Simulation summary

Q: What does MACE-MPA-0 (machine-learned potential) give for HfAlSe [P4/nmm]?
A: The Voigt–Reuss–Hill shear modulus is 46.81 GPa, the polycrystalline Young's modulus (Hill) is 120.0 GPa, the C11 is 123.9 GPa, the C12 is 94.50 GPa, the C13 is 56.77 GPa and the C33 is 159.3 GPa.

Task: estimate the HSE06 result for Ba4SbI2Cl3 [Cm, no. 8].
Answer: calculated band gap 1.98 eV

Task: estimate the r2SCAN result for Y2O3 [Pbcn, no. 60] (at 10 GPa).
Answer: distance from yttrium to the furthest atom in its first coordination sphere 2.351 angstrom and relative volume variation -5.502 %

Q: What does HSE06 give for LiCuSc2S4 [I-42m, no. 121]?
A: The calculated band gap is 2.88 eV.

Task: estimate the PET-OMat-S (machine-learned potential) result for MgTiZn6 [P4/mmm, no. 123].
Answer: C44 49.10 GPa, Poisson's ratio (Hill) 0.311, longitudinal acoustic velocity (polycrystalline average) 4.396 km/s, polycrystalline transverse sound velocity 2.303 km/s and Debye temperature (elastic) 306.1 K

Task: estimate the HSE03 result for Co2NiAl [P4/mmm].
Answer: min. optical phonon freq. at Γ (imag. as negative) 173.8 cm⁻¹

Q: What does r2SCAN give for GaN [P63/mmc]?
A: The energy relative to wurtzite is 613.1 meV per atom.

As measured, Sb (R-3m) has a volume of 29.96 Å³/atom (4 K, diffraction).
Task: estimate the PBEsol result for Sb [P4/mmm].
Answer: mean atomic volume 28.7 Å^3/atom

Q: What does r²SCAN+rVV10 give for Ga3Al2P4Sb [R3m, no. 160]?
A: The formation energy per atom is -0.48 eV/atom.

Task: estimate the MACE-MPA-0 (machine-learned potential) result for BaYNO [P4/mmm].
Answer: mean atomic volume 18.4 Å^3/atom

Q: What does PBEsol give for Ca4Ir2PdPtZn2 [Cm]?
A: The calculated band gap is 0.00 eV.

As measured, unstrained BN (rhombohedral, ABC stacking, R3m) has a highest zone-centre phonon of 1366 cm⁻¹ (powder, Raman spectroscopy).
Q: What does r²SCAN+rVV10 give for r-BN [R3m, no. 160] ((0001)-plane biaxial strain: +2%, cell clamped out of plane) (remark: without LO-TO splitting)?
A: The highest Γ-point phonon frequency is 1256 cm⁻¹.